At the DFT-PBEsol level, the (100) surface of CaNiPN (P4/nmm) (10.9 Å film) shows a N(E) within ~0.2 eV of E$_F$ of 0.371 states/eV per atom.
At the HISS level, titanium replacing vanadium (next to 8 V) in RhV$_8$ (#139) (sublattice concentration 1/24) shows a N(E) within ~0.4 eV of E$_F$ of 0.731 states/eV per atom.
According to PET-OMAD-S (machine-learned potential), In$_3$AgCu$_2$Mg$_6$Ba$_3$ (#42) (remark: doubtful: it relaxed to a cell whose proportions differ from the given one's by over 8%) has a K$_0$ of 36 GPa.
According to SevenNet-0 (machine-learned potential), MnAlGe (manganese aluminum germanide) (#107) has a cell volume per atom of 13 A^3/atom. When MnAlGe (P4/nmm) is measured, the volume is 15.15 Å³/atom (diffraction).